Task: estimate the hybrid DFT (HSE06) result for the (1 1 0) surface plane of NaPbIrH<sub>6</sub> (F-43m, cubic) (10.4 Å thick film).
Answer: calculated smallest direct gap 2.984 eV

Task: estimate the r²SCAN+D3(BJ) result for aluminum-site zinc in Ca<sub>2</sub>Al<sub>2</sub>Se<sub>5</sub> (P-3m1, trigonal) (1-in-8 replacement).
Answer: substitution energy 1.3 eV

Task: estimate the DFT (r2SCAN) result for a neutral palladium monovacancy (site 3 of 5) in HfPd<sub>14</sub>Al (P4/mmm, tetragonal) (simulation box of 32 atoms).
Answer: mean outward shift of the defect site's first shell of neighbours -0.027 Å and largest shift of a host atom 0.033 Å

Task: estimate the N12 result for Nb substituting for Zr in Ba2ZrTiO6 (Fm-3m) (1 in 4).
Answer: calculated widest gap near the Fermi level 2.139 eV and calculated gap between filled and empty levels 0.000 eV
In the lab, undoped Ba2ZrTiO6 (alloy, Pm-3m) shows a band gap of 3.3 eV (diffuse reflectance).